Simulation summary

trigonal Ho<sub>14</sub>Si<sub>3</sub>As<sub>13</sub> (P-3m1, #164); r2SCAN; bulk modulus 85 GPa
Cs2NaYH6 (Fm-3m), (331) surface; r2SCAN; E<sub>surf</sub> 0.35 J/m²
cubic Laves phase CaAl<sub>2</sub>; r2SCAN; modulus of rigidity 45 GPa; elastic modulus 109 GPa; vs measured: Young's modulus 85.5 GPa (nanoindentation)
CdIBr (Pmmn); HSE06; calculated energy gap 2.90 eV
Cu7HfGeMo3O20 (P1); HSE06; calculated energy gap 2.77 eV
Ti4Pt13Au3 (P-3m1); r2SCAN; magnetization M 0.00 μB per atom
orthorhombic Ga<sub>2</sub>S<sub>3</sub> (Imm2, #44); an optimally tuned hybrid (PBE-based, with a spin-orbit correction); calculated difference between the minimum direct gap and the fundamental gap with the optimally tuned hybrid functional 0.13 eV
orthorhombic Zr<sub>2</sub>Ge<sub>2</sub>SiTe (Cmcm, #63); r2SCAN+rVV10; modulus of rigidity 54 GPa; elastic modulus 128 GPa